Simulation summary

formula & space group & theory & remark & result & measured \\
\hline
FePa$_2$O$_6$ & Immm & r2SCAN+U & - & max. atomic moment 3.63 μB; spontaneous magnetization 0.00 T; energy of the lowest non-ferromagnetic order relative to the ferromagnetic state -2 meV per magnetic atom & - \\
LiCoPO4 & Cmcm & r2SCANh & - & max. atomic moment 2.61 μB; spontaneous magnetization 0.00 T; energy of the lowest non-ferromagnetic order relative to the ferromagnetic state -5 meV per magnetic atom & LiCoPO4 (Pnma): ordered moment = 3.54 μB (for Co, at a low temperature, by neutron diffraction, on a single crystal); LiCoPO4 (olivine, orthorhombic, Pnma): saturation moment per atom = 0.5143 μB (along b, pulsed-field magnetization) \\
HgMo$_6$Se$_8$ & R$\bar{3}$ & r2SCAN meta-GGA & the magnetic order is undecided & max. atomic moment 0.16 μB; spontaneous magnetization 0.06 T; absolute DOS spin polarization at E$_F$ 8 %; energy of the lowest non-ferromagnetic order relative to the ferromagnetic state 2 meV per magnetic atom & - \\
Fe2CoNi & Fm-3m & r2SCAN meta-GGA & - & max. atomic moment 3.12 μB; spontaneous magnetization 2.23 T; absolute DOS spin polarization at E$_F$ 79 %; energy of the lowest non-ferromagnetic order relative to the ferromagnetic state 165.7 meV per magnetic atom & - \\
MnCuZnAl & F$\bar{4}$3m & r2SCAN meta-GGA & - & max. atomic moment 3.74 μB; spontaneous magnetization 0.82 T; absolute DOS spin polarization at E$_F$ 30 %; energy of the lowest non-ferromagnetic order relative to the ferromagnetic state 124.1 meV per magnetic atom & - \\
CuMnP$_2$Se$_6$ & C2 & r2SCAN+rVV10 & - & max. atomic moment 4.23 μB; spontaneous magnetization 0.21 T; absolute DOS spin polarization at E$_F$ 100 %; energy of the lowest non-ferromagnetic order relative to the ferromagnetic state 14 meV per magnetic atom & - \\
LiMnO$_2$ & P2$_1$/c & DFT (PBEsol) & - & max. atomic moment 3.08 μB; spontaneous magnetization 0.00 T; energy of the lowest non-ferromagnetic order relative to the ferromagnetic state -85 meV per magnetic atom & LiMnO2 (Pmmn): ordered moment = 3.69 μB (for Mn, 11 K, neutron powder diffraction) \\
Cs$_2$K$_2$Ti$_3$F$_{13}$ & P4/mmm & r2SCAN+U & - & max. atomic moment 0.70 μB; spontaneous magnetization 0.00 T & - \\
AgSnF$_6$ & P$\bar{1}$ & r2SCAN meta-GGA & - & max. atomic moment 0.62 μB; spontaneous magnetization 0.00 T; energy of the lowest non-ferromagnetic order relative to the ferromagnetic state -2 meV per magnetic atom & - \\
LiMnS$_2$ & Pnnm & r2SCAN meta-GGA & - & max. atomic moment 3.59 μB; spontaneous magnetization 0.00 T; energy of the lowest non-ferromagnetic order relative to the ferromagnetic state -20 meV per magnetic atom & - \\
ReP$_2$H$_8$Br$_6$ & Fm$\bar{3}$m & r2SCAN+rVV10 & - & max. atomic moment 1.98 μB; spontaneous magnetization 0.00 T; energy of the lowest non-ferromagnetic order relative to the ferromagnetic state -7 meV per magnetic atom & - \\
SrCaCo$_2$O$_5$ & P1 & r2SCAN+U & - & max. atomic moment 2.81 μB; spontaneous magnetization 0.10 T; energy of the lowest non-ferromagnetic order relative to the ferromagnetic state -65 meV per magnetic atom & - \\
YSc2UO6 & Pmc21 & r2SCAN+U & - & max. atomic moment 2.33 μB; spontaneous magnetization 0.00 T; energy of the lowest non-ferromagnetic order relative to the ferromagnetic state -9 meV per magnetic atom & - \\
KCoPdF$_6$ & P2/m & r2SCAN+U & - & max. atomic moment 2.59 μB; spontaneous magnetization 0.00 T; energy of the lowest non-ferromagnetic order relative to the ferromagnetic state -65 meV per magnetic atom & - \\
Ni2FeGa & Fm-3m & r2SCAN meta-GGA & - & max. atomic moment 3.09 μB; spontaneous magnetization 0.94 T; absolute DOS spin polarization at E$_F$ 61 %; energy of the lowest non-ferromagnetic order relative to the ferromagnetic state 49.2 meV per magnetic atom & Ni2FeGa (orthorhombic martensite): saturation moment per atom = 0.792 μB (5 K) \\
KCr$_2$H$_6$ & I4$_1$/amd & r2SCAN meta-GGA & - & max. atomic moment 2.52 μB; spontaneous magnetization 0.05 T; absolute DOS spin polarization at E$_F$ 23 %; energy of the lowest non-ferromagnetic order relative to the ferromagnetic state -2 meV per magnetic atom & - \\
Li$_2$NiTiO$_4$ & Imma & r2SCAN+U & - & max. atomic moment 1.65 μB; spontaneous magnetization 0.00 T; energy of the lowest non-ferromagnetic order relative to the ferromagnetic state -123 meV per magnetic atom & - \\
PdRuF$_8$ & Imm2 & DFT (PBE) & - & max. atomic moment 1.36 μB; spontaneous magnetization 0.16 T; energy of the lowest non-ferromagnetic order relative to the ferromagnetic state 2 meV per magnetic atom & - \\
Na$_3$Cr$_3$Ti$_2$O$_{10}$ & Cm & r2SCAN+U & - & max. atomic moment 2.40 μB; spontaneous magnetization 0.00 T; energy of the lowest non-ferromagnetic order relative to the ferromagnetic state -17 meV per magnetic atom & - \\
CoRuP & Pnma & r2SCAN+rVV10 & - & max. atomic moment 1.76 μB; spontaneous magnetization 0.61 T; absolute DOS spin polarization at E$_F$ 48 %; energy of the lowest non-ferromagnetic order relative to the ferromagnetic state 59 meV per magnetic atom & - \\
NiFeF$_6$ & Fm$\bar{3}$m & r2SCAN+U & - & max. atomic moment 3.86 μB; spontaneous magnetization 0.64 T; absolute DOS spin polarization at E$_F$ 100 %; energy of the lowest non-ferromagnetic order relative to the ferromagnetic state 5 meV per magnetic atom & - \\
Ba2Fe2O5 & Ama2 & r2SCAN+U & - & max. atomic moment 3.72 μB; spontaneous magnetization 0.00 T; energy of the lowest non-ferromagnetic order relative to the ferromagnetic state -200.8 meV per magnetic atom & BaFeO2.5 (monoclinic vacancy-ordered perovskite, P21/c): ordered moment = 3.8 μB (for Fe, 300 K, neutron powder diffraction) \\
RaVHO$_2$ & Cmcm & r2SCAN+U+rVV10 & - & max. atomic moment 1.33 μB; spontaneous magnetization 0.00 T; energy of the lowest non-ferromagnetic order relative to the ferromagnetic state -86 meV per magnetic atom & - \\
Na$_3$Li$_3$Cr$_2$F$_{12}$ & Ia$\bar{3}$d & r2SCAN+U & the magnetic order is undecided & max. atomic moment 2.42 μB; spontaneous magnetization 0.30 T & - \\